Calculated properties

| Formula | Space group | System | Theory | Remark | Result | experimental value |
|---|---|---|---|---|---|---|
| PtFeTi₂ | P4/mmm, No. 123 | - | PBEsol | - | elastic constant C13 161.2 GPa; elastic constant C33 310.9 GPa; elastic constant C44 31.61 GPa; Poisson's ratio (Voigt–Reuss–Hill average) 0.381; polycrystalline longitudinal sound velocity 5.195 km/s; S-wave velocity of the polycrystalline material 2.277 km/s | - |
| NaBaAs | P-62m | - | SevenNet-0 (machine-learned potential) | - | G_Hill 11.41 GPa; isotropic Young's modulus in the Voigt–Reuss–Hill (VRH) scheme 29.81 GPa; elastic constant C11 37.50 GPa; elastic constant C12 20.59 GPa; elastic constant C13 17.66 GPa; elastic constant C33 44.03 GPa | - |
| MnCa₂O₃ | Immm, No. 71 | ε = +3.6% along [010], all other strain components zero | LDA | - | m_e* 1.56 m_e | - |
| akermanite dicalcium magnesium disilicate | - | - | SevenNet-l3i5 (machine-learned potential) | - | V/N 13.2 A^3/atom | volume = 12.81 Å³/atom (297 K, diffraction) |
| CuPd₂Pt₃ | P3̄m1, No. 164 | external pressure of 3 GPa | r2SCAN | - | relative volume change -1.290 % | - |
| LiYbSe2 | R-3m | on the lattice of LiYbS2 | BEEF-vdW | 4f levels left out | theoretical smallest direct gap 2.725 eV | - |
| Al₅Co₂Ru₃ | R3̄m, No. 166 | - | OFR2 | - | theoretical bandgap 0.00 eV | - |
| Ga₂Ca₂O₅ | Ima2, No. 46 | +1.2% strain applied along the [010] axis | HSEsol | - | theoretical smallest direct gap 3.771 eV; median ħω of optical transitions 10.72 eV | - |